Sc2Pd2In (P42/mnm), (112) surface by DFT-r2SCAN => work function 3.7 eV
LaCd$_3$As$_3$ (P6$_3$/mmc), no spin by DFT-r2SCAN => calculated energy gap 0.6 eV
LiTi$_2$O$_4$ (112) surface (P2/m), on: anion by r2SCAN+U => H adsorption energy at an anion site 0.16 eV
Er$_2$SnI$_2$ (R$\bar{3}$m) by HSE06+D3 (remark: 4f levels left out) => calculated E$_g$^dir 0.84 eV, calculated band-gap energy (incl. SOC) 0.07 eV
Bi$_{24}$RuSb$_7$S$_{48}$ (P1) by DFT-HSE06 => calculated energy gap 1.5 eV
MgNi$_2$Ga (Fm$\bar{3}$m), no spin by DFT-r2SCAN => formation enthalpy -0.3 eV/atom
PdTe (R-3m) by r2SCAN+rVV10 => calculated energy gap 0.0 eV; vs observed: PdTe (P63/mmc): band gap 0 eV (a metal, no gap)
SrCaMgSi$_2$O$_7$ (10$\bar{1}$) surface (P2$_1$) by DFT-r2SCAN => IP 5.5 eV